Formula  Symmetry  Case  Method  Remark  Volume [Å³/atom]  measured
CoIrRuW  Pmmm, #47  -  optB88-vdW  -  13.6  -
HfTi2Nb2N5  R3m  -  PET-MAD-S 1.6 (machine-learned potential)  -  10.5  -
In5RhSm  P4/mmm, #123  -  PET-OMat-S (machine-learned potential)  -  23.8  -
rhombohedral TiBaO3  R3m, #160  +2% (0001) biaxial strain  rigid-ion Morse (force field)  doubtful  13.2  unstrained TiBaO3 (R3m): volume 12.84 Å³/atom (diffraction)
TaTiCN  P4/mmm, #123  -  r2SCAN  -  10.4  -
NbSnS2Se2  P3m1, #156  -  optB88-vdW  -  23.0  -
zinc blende BP  -  under uniaxial strain of -1.5% in the [111] direction  GFN1-xTB (tight binding)  -  11.8  unstrained BP (F-43m): volume 11.68 Å³/atom (diffraction)
AlSc2N3  C2/c, #15  -  PBEsol  -  10.3  -
BiNaO2  R-3m, #166  -  PBE  -  15.6  BiNaO2 (C2/c): volume 15.60 Å³/atom (diffraction)
WPt3  I4/mmm  -1.5% biaxial strain in the (001) plane  PET-OMat-S (machine-learned potential)  -  15.3  -
HfGeO4  P-4m2, #115  -  SevenNet-0 (machine-learned potential)  -  10.9  HfGeO4 (I41/a): volume 10.34 Å³/atom (diffraction)
SnSi11  Cm, #8  -  GFN1-xTB (tight binding)  -  22.6  -
CdSe  P6_3/mmc, #194  -  revPBE+D3(BJ)  -  22.7  CdSe (P63mc): volume 28.05 Å³/atom (diffraction)
Cd2SeTe  R3m, #160  -  PET-MAD-S 1.6+D3(BJ) (machine-learned potential)  -  31.4  -
cubic BiBaO3  Fm-3m, #225  -  vdW-DF2  doubtful  18.8  volume 16.90 Å³/atom (diffraction)
Ta6AgAl  Pm-3  -0.75% biaxial strain in the (001) plane  LDA  -  16.6  -